DFT results

K2SnAs2S6 (P-3) was studied in r2SCAN+rVV10, where its calculated E_gap equals 1.42 eV. In the lab, K2SnAs2S6 (P-3) shows a band gap of 1.89 eV (powder, diffuse reflectance). Ti2CoIr (Fm-3m) (no spin) was studied in r²SCAN, where its calculated E_gap equals 0.00 eV. delafossite AgTaN2 (R-3m) was studied in HSEsol, where its calculated E_gap equals 1.71 eV. Within HSE, Ag2PdCl4 (Cmce) is found to have a calculated E_gap of 2.33 eV. Within r2SCANh, K3TaS4 (Pnma) is found to have a calculated E_gap of 3.75 eV. Mg2Cu2ZnSi (C2/m) was studied in r²SCAN, where its calculated E_gap equals 0.00 eV. HgPd2F6 (R3) was studied in HSE, where its calculated E_gap equals 3.06 eV. CsTlGe2Br6 (R3m) was studied in HSEsol, where its calculated E_gap equals 1.43 eV. ZrWTe (P4/nmm) was studied in r2SCAN+rVV10, where its calculated E_gap equals 0.00 eV. LiBaAlAs2 (I-4m2) was studied in r²SCAN, where its calculated E_gap equals 0.92 eV. CdSc2Se4 (P-3m1) (nonmagnetic calculation) was studied in r2SCAN+rVV10, where its calculated E_gap equals 1.21 eV. Within r²SCAN, LiHf2PTe2 (P-3m1) is found to have a calculated E_gap of 0.00 eV. Within optB86b-vdW, Cd(NH3)I2 (Cm) is found to have a calculated E_gap of 2.05 eV. Within G0W0 with spin-orbit coupling, scheelite-type NaIO4 is found to have a calculated E_gap of 5.04 eV. Within r²SCAN, Pd7TlB (F-43m) is found to have a calculated E_gap of 0.00 eV. Cd2AlPN4 (I-42m) was studied in r2SCANh, where its calculated E_gap equals 1.88 eV.